Calculated properties

Within HSE06@PBE, HfGeSi2O8 (space group P2/m) is found to have a calculated smallest direct gap of 3.844 eV. Within rVV10, WMo3Te8 (space group Imm2) (+0.75% uniaxial strain along [001]) is found to have a calculated smallest direct gap of 0.885 eV. Within GW (G₀W₀@PBE), ZnSiN2 (space group P3m1) ((0001)-plane biaxial strain: +1.2%) is found to have a calculated smallest direct gap of 1.595 eV. Within DFT-LDA, InGaPAs (space group Pm) ((100)-plane biaxial strain: -1.2%) is found to have a calculated smallest direct gap of 0.423 eV. Within DFT (PBE), ScAlN2 (space group R-3m) is found to have a calculated smallest direct gap of 1.506 eV. Within PBE0, Cu2O (space group Pn-3m) (+2% biaxial strain in the (111) plane) is found to have a calculated smallest direct gap of 2.679 eV. In the lab, unstrained Cu2O (Pn-3m) shows a band gap of 2.17 eV. A sheet of SnSSe was studied in HSE06@PBE, where its calculated smallest direct gap equals 1.817 eV. Pb4SnSeTe4 (space group R3m) was studied in DFT (PBEsol), where its calculated smallest direct gap equals 0.376 eV. fluorite CaF2 was studied in PBE0@PBE, where its calculated smallest direct gap equals 10.51 eV. Experimentally, it has a smallest direct gap of 12.1 eV (far-UV reflectance). Within GLLB-SC, SnSi3O8 (space group R3m) (under 1.5 GPa pressure) is found to have a calculated smallest direct gap of 6.378 eV. Within DFT-LDA, PbCl2 (space group P63mc) is found to have a calculated smallest direct gap of 2.886 eV. When PbCl2 (orthorhombic, Pnma) is measured, the band gap is 4.86 eV (5 K, from n=1 and n=2 excitons, assumed hydrogenic, exciton series). Within HSEsol, ScInN2 (space group C2/m) is found to have a calculated smallest direct gap of 2.537 eV.